Calculations on La2Ni2O5 (P42/m) with HISS+SOC yield a calculated smallest direct gap of 4.518 eV. With HISS, we obtain for the La2OSe2(110) surface (#36) (film 16.1 angstroms in thickness) a calculated smallest direct gap of 2.743 eV. Calculations on the RbCsBr2F2(100) surface (#107) (film 6.2 angstroms in thickness) with hybrid DFT (HSE06) yield a calculated smallest direct gap of 2.464 eV. Calculations on the Cu2CaS2(11-20) surface (#164) (film 7.7 angstroms in thickness) with DFT-PBEsol yield a calculated smallest direct gap of 1.261 eV. With HISS+SOC, we obtain for the Sn2ZnBeAs4(100) surface (#82) (film 11.4 angstroms in thickness) a calculated smallest direct gap of 1.548 eV. With LAK, we obtain for the CdSeO4(100) surface (#31) (film 13.1 angstroms in thickness) a calculated smallest direct gap of 3.100 eV. Calculations on a (100) film of BaCuSF (about 8 Å thick, with Cl for the outermost F) with hybrid DFT (HSE06) yield a calculated smallest direct gap of 2.886 eV. Calculations on a 2D sheet of W2S2SeTe (#8) (thickness of 2 layers) with HSE06+D3 yield a calculated smallest direct gap of 1.378 eV. Calculations on the SnGaBaH(11-20) surface (#156) (film 4.5 angstroms in thickness) with DFT-PBEsol yield a calculated smallest direct gap of 0.635 eV. With DFT-PBEsol, we obtain for the AlInBP3(11-20) surface (#156) (film 5.6 angstroms in thickness) a calculated smallest direct gap of 0.686 eV. Calculations on a thin film exposing the (001) face of ZnNaKSe2 (thickness: approx. 8 Å, indexing: ordered cell, substitution: O for outermost Se) with hybrid DFT (HSE06) yield a calculated smallest direct gap of 2.771 eV. Calculations on ScBaTe3 (#12) with hybrid DFT (HSE06) yield a calculated smallest direct gap of 1.765 eV and a directional harmonic mean hole mass ⟨1/mh*⟩⁻¹ of 0.930 m₀. With TASK, we obtain for Mg3SSe2 (#9) a calculated smallest direct gap of 5.172 eV. Calculations on Zn5SSe3Te (#160) with DFT (r2SCAN) yield a calculated smallest direct gap of 0.867 eV. With hybrid DFT (HSE06), we obtain for the HfPbO3(110) surface (#12) (film 7.5 angstroms in thickness) a calculated smallest direct gap of 4.130 eV. When bulk HfPbO3 (perovskite, Pbam) is measured, the band gap is 3.4 eV (optical measurement). With hybrid DFT (HSE06), we obtain for the (11-20) surface of WMoAl2N4 (P3m1) (6.0 Å film) a calculated smallest direct gap of 1.075 eV. With hybrid DFT (HSE06), we obtain for the ordered Mg0.5Hg0.5S(110) surface (#26) (film 10.6 angstroms in thickness) a calculated smallest direct gap of 2.634 eV. With hybrid DFT (HSE06), we obtain for a thin film exposing the (100) face of InNa4Br5 (approximately 14 Å thick, {310} in cubic notation, with lithium replacing the outermost sodium) a calculated smallest direct gap of 3.038 eV. With DFT (r2SCAN), we obtain for the Cu2MgSiSe4(100) surface (#121) (film 14.2 angstroms in thickness) a calculated smallest direct gap of 1.371 eV. Calculations on the Mg2BaO3(100) surface (#71) (film 5.3 angstroms in thickness) with DFT (LDA) yield a calculated smallest direct gap of 1.945 eV. With hybrid DFT (HSE06), we obtain for the (001) face of marrite (PbAgAsS3) (film 10.8 angstroms in thickness) a calculated smallest direct gap of 2.490 eV. With hybrid DFT (HSE06), we obtain for Ga2BiSbO8 (Cmmm) a calculated smallest direct gap of 1.644 eV and a directional harmonic mean hole mass ⟨1/mh*⟩⁻¹ of 1.372 m₀. Calculations on the SrBaPBr(11-20) surface (#160) (film 9.0 angstroms in thickness) with PBEsol+D3(BJ) yield a calculated smallest direct gap of 1.211 eV. Calculations on a 2D sheet of In2S3 (#8) (thickness of 3 layers) with HSE06+D3 yield a calculated smallest direct gap of 2.267 eV. Measurements on bulk In2S3 (β, I41/amd) find a smallest direct gap of 2.03 eV (300 K, optical). With hybrid DFT (HSE06), we obtain for Ag2ZnGeS4 (Pmn21) a calculated smallest direct gap of 1.897 eV. As measured, Ag2ZnGeS4 (tetragonal, I-42m) has a band gap of 2.5 eV. With hybrid DFT (HSE06), we obtain for InZnAgTe3 (#8) a calculated smallest direct gap of 1.002 eV. With hybrid DFT (HSE06), we obtain for the Ag2SrTe2(11-20) surface (#164) (film 9.3 angstroms in thickness) a calculated smallest direct gap of 1.995 eV. With vdW-DF-C09, we obtain for PtCa2O4 (#55) a calculated smallest direct gap of 1.409 eV. With PBEsol+D3(BJ), we obtain for TlCs2As (#11) a calculated smallest direct gap of 0.166 eV. With hybrid DFT (HSE06), we obtain for the AlInAsSb(110) surface (#31) (film 3.7 angstroms in thickness) a calculated smallest direct gap of 2.395 eV. Calculations on the Si4CGe3(100) surface (#121) (film 13.1 angstroms in thickness) with hybrid DFT (HSE06) yield a calculated smallest direct gap of 0.451 eV. With r²SCAN+D4, we obtain for the CdLiCsO2(010) surface (#2) (film 11.2 angstroms in thickness) a calculated smallest direct gap of 1.790 eV.